P$_\text{Te}$ (site 1 of 2) in SnGe$_{2}$SeTe$_{2}$ (Cm) (sublattice concentration 1/8) was studied in DFT (r2SCAN), where its cell parameter a equals 7.765 angstrom, its b equals 4.125 angstrom, its cell length c equals 10.19 angstrom, its avg. dopant–NN distance (6 neighbors) equals 2.861 angstrom and its volume change per atom equals -4.207 %.
The (0001) surface of hcp Ag (P63/mmc) (19.1 Å film) was studied in DFT (PBEsol), where its calculated E$_{g}$ equals 0.00 eV. As measured, bulk Ag (phase not stated) has a band gap of 0 eV (a metal, no gap).
Within revPBE, neutral V$_\text{Zn}$ (site 1 of 3) in ordered Mg$_{0.25}$Zn$_{0.75}$S (P3m1) (supercell size: 32 atoms, reference: pure elements) (remark: doubtful: it includes the strain energy of another functional's geometry) is found to have an E$_{form}$ of 4.09 eV.
The (10-10) surface of hcp Cu (slab thickness = 8.7 Å) was studied in DFT-LDA (remark: doubtful: it includes the strain energy of another functional's geometry), where its surface energy equals 1.83 J/m2. Experimentally, Cu (fcc, Fm-3m) has a mean surface energy of 1.75 J/m².
TiTaSi4 (F222) was studied in DFT (PBE), where its volume per atom equals 14.5 Å³ per atom.
The (100) surface of alpha-TiO (C2/m) (12.3 Å film) was studied in WC, where its E$_{vac}$ − E$_{F}$ equals 2.60 eV. Measurements on TiO (phase not stated) find a work function of 4.7 eV (photoemission spectroscopy).
Te$_\text{I}$ (11-fold site) in BaI$_{2}$ (P-62m) (Te doping level: 8.33%) was studied in DFT (PBEsol) (remark: doubtful), where its largest local magnetic moment (spin contribution) equals 0.588 μ_B.
Within DFT-LDA, 6H-CdI$_{2}$ (P3m1) is found to have a calculated lowest direct band-gap energy E$_{dir}$ of 2.190 eV. Experiment gives CdI2 (P63mc) a smallest direct gap of 3.8 eV (at an unstated temperature, by optical reflectivity, on a single crystal).
A neutral Mg interstitial in MgCdTe2 (P3m1) (36-atom cell, from the pure elements) was studied in DFT (PBEsol), where its E$_{form}$ equals 0.61 eV.
ZrO$_{2}$ (Pnma) was studied in DFT (PBE), where its calculated lowest direct band-gap energy E$_{dir}$ equals 4.380 eV. As measured, ZrO2 (monoclinic, P21/c) has a smallest direct gap of 5.3 eV (electron energy loss spectroscopy).
Within SCAN, CsCl-type YZn is found to have a near-Fermi-level density of states (DOS, window half-width ≈ 0.4 eV) of 0.794 states/eV per atom.
Cs4LiAgV2O8 (Cm) was studied in DFT (PBEsol), where its E$_{form}$ equals -2.09 eV atom⁻¹.